Na₂SiTeO₆ (space group R3, #146) by HSE06 → a-axis lattice constant 4.972 Å, lattice parameter c 15.98 Å
CuPt₂ (space group P3m1, #156) by r²SCAN → a-axis lattice constant 5.443 Å, lattice parameter c 6.654 Å
PtB, film with its surfaces parallel to the (11-20) planes, ~9 Å thick by PBEsol → a-axis lattice constant 5.315 Å, length of lattice vector b 5.595 Å, ⟨dNN⟩ 1.992 Å, distance between the outermost atomic planes 7.524 Å
SrBa₂SeO₆ (space group Fm-3m, #225) by HSE06 → a-axis lattice constant 8.355 Å, density ρ 6.119 g/cm^3, ⟨dNN⟩ 2.090 Å, minimum distance between any two atoms 1.798 Å
A15 SnTa₃, Mo-for-Sn substitution, 1 out of 8 by r²SCAN → a-axis lattice constant 5.282 Å, average distance from the dopant site to its 12 nearest neighbors 2.905 Å, volume change per atom -0.675 %
SnAu₂U (space group R-3m, #166) by PBEsol → a-axis lattice constant 4.909 Å, lattice parameter c 11.98 Å
Mo₄WNb (space group Cmm2, #35) by r²SCAN → a-axis lattice constant 3.171 Å, length of lattice vector b 4.496 Å, lattice parameter c 13.49 Å, density ρ 11.41 g/cm^3, ⟨dNN⟩ 2.722 Å, minimum distance between any two atoms 2.708 Å
InSc₂Y₃N₆ (space group P2/m, #10), As-for-N substitution (next to 2 Sc and 4 Y), 1 out of 12 by r²SCAN → a-axis lattice constant 4.913 Å, length of lattice vector b 4.729 Å, lattice parameter c 7.849 Å, average distance from the dopant site to its 6 nearest neighbors 2.600 Å, volume change per atom 8.308 %
BiIn₂Ca (space group P4/mmm, #123) by r²SCAN → a-axis lattice constant 4.668 Å, lattice parameter c 5.129 Å
Cu2ZnSiS4 (space group Pmn21), I substituting for S (site 2 of 3), 1 in 16 by HSE06 → a-axis lattice constant 7.386 Å, length of lattice vector b 6.509 Å, lattice parameter c 6.314 Å, average distance from the dopant site to its 4 nearest neighbors 2.670 Å, volume change per atom 3.509 %
B-Ta₂O₅ by r²SCAN → a-axis lattice constant 12.82 Å, length of lattice vector b 4.867 Å, lattice parameter c 5.534 Å; vs observed: a = 12.785, b = 4.854, c = 5.528 Å (X-ray powder diffraction, on the paper's own axes)
GeSiCSn (space group Cm, #8), Al-for-Ge substitution (site 1 of 3), 1 out of 6 by r²SCAN → a-axis lattice constant 18.80 Å, length of lattice vector b 3.708 Å, lattice parameter c 6.546 Å, average distance from the dopant site to its 4 nearest neighbors 2.464 Å, volume change per atom 0.460 %
Al₈Cs₈AsTe₁₅ (space group P1, #1) by HSE06 → a-axis lattice constant 10.65 Å, length of lattice vector b 10.72 Å, lattice parameter c 14.06 Å
AgCo (space group P-3m1, #164) by PBEsol → a-axis lattice constant 2.689 Å, lattice parameter c 8.756 Å
Mg2GeSiN4 (space group Pmn21) by r²SCAN → a-axis lattice constant 6.137 Å, length of lattice vector b 5.701 Å, lattice parameter c 5.083 Å
Ba3Nb2O7 (space group I4/mmm) by r²SCAN → a-axis lattice constant 4.095 Å, lattice parameter c 21.64 Å